DFT results

With r2SCAN, we obtain for Lu3O4 (P-1) a decomposition energy ΔEd (compound minus competing phases) of 45 meV/atom. Calculations on cubic AlMnLi2H6 (Fm-3m) with r2SCAN yield a volume per atom of 7.4 A^3/atom. With r2SCAN, we obtain for monoclinic Sr2ZnO6S (P21) an enthalpy of formation of -2.35 eV atom⁻¹. With r2SCAN, we obtain for trigonal Sn2GaV9 (P-3c1) an enthalpy of formation of -0.18 eV atom⁻¹. Calculations on TiGeNbTe4 (P-1) with r2SCAN+rVV10 yield a largest atom-resolved magnetic moment of 0.37 μ_B, a magnetisation μ0M of 0.00 T, a Fermi-level spin polarization magnitude of 0.00 % and an energy gain of the FM state over the most stable alternative spin configuration of -7 meV per magnetic atom. With r2SCAN, we obtain for hexagonal Ta3ScN6 (P6322) a volume per atom of 12.7 A^3/atom. Calculations on Yb2Si2O7 (C2/m) with r2SCAN yield a shear modulus G of 67 GPa and a modulus of elasticity of 175 GPa. Measurements on it find a shear modulus of 62 GPa and a Young's modulus of 195 GPa (beta (type C), ceramic, 300 K, nanoindentation). Calculations on Ti21W28C34 (R3) with r2SCAN yield a volume per atom of 11.3 A^3/atom.